Simulation summary

At the HSE06 level, eta-AuSn$_{4}$ (Ccce, #68) shows a calculated energy band gap of 0.00 eV.
According to HSE06, ordered HgI$_{1.5}$Br$_{0.5}$ (Cm, #8) has a calculated energy band gap of 2.74 eV.
According to r2SCAN, MnInAlSe$_{4}$ (I$\bar{4}$, #82) has a calculated energy band gap of 1.93 eV.
According to HSE06, Ba$_{6}$SnNb$_{4}$O$_{18}$ (R$\bar{3}$m, #166) has a calculated energy band gap of 4.76 eV.
According to HSE06, ScGeO$_{3}$ (P$\bar{3}$1m, #162) has a calculated energy band gap of 4.32 eV.
According to DD-r2SCANH with spin-orbit coupling, SrSb2O4 (C2/m) has a calculated energy band gap of 4.84 eV.
According to r2SCANh, ZrTi$_{7}$Sn$_{16}$O$_{32}$ (I222, #23) has a calculated energy band gap of 1.94 eV.
At the G0W0 with spin-orbit coupling level, InSiSe$_{3}$ (P$\bar{3}$1m, #162) shows a calculated energy band gap of 1.86 eV.
According to r2SCAN, ZrNbO$_{4}$F (P222$_{1}$, #17) has a calculated energy band gap of 3.60 eV.
According to r2SCAN, Ta16W16Ni (R-3m) (no spin) has a calculated energy band gap of 0.00 eV.
According to r2SCANh, ScGeTe$_{3}$ (P2$_{1}$/m, #11) has a calculated energy band gap of 0.00 eV.
According to HSE06, SrCu$_{2}$SiS$_{4}$ (P3$_{1}$21, #152) has a calculated energy band gap of 3.30 eV. In the lab, it shows a band gap of 3.04 eV (powder, 295 K, diffuse reflectance).
At the r2SCAN+rVV10 level, Sb (Pm$\bar{3}$m, #221) (non-spin-polarized) shows a calculated energy band gap of 0.00 eV. As measured, Sb (amorphous) has a band gap of 0.1 eV.
At the DD-RSH-CAM with spin-orbit coupling level, Mg2CdZnS4 (Pmn21) shows a calculated energy band gap of 4.38 eV.
At the HSE06 level, Zn3Ni36RhO40 (P-1) shows a calculated energy band gap of 2.44 eV.
At the r2SCAN level, V$_{5}$SiC$_{2}$ (Immm, #71) shows a calculated energy band gap of 0.00 eV.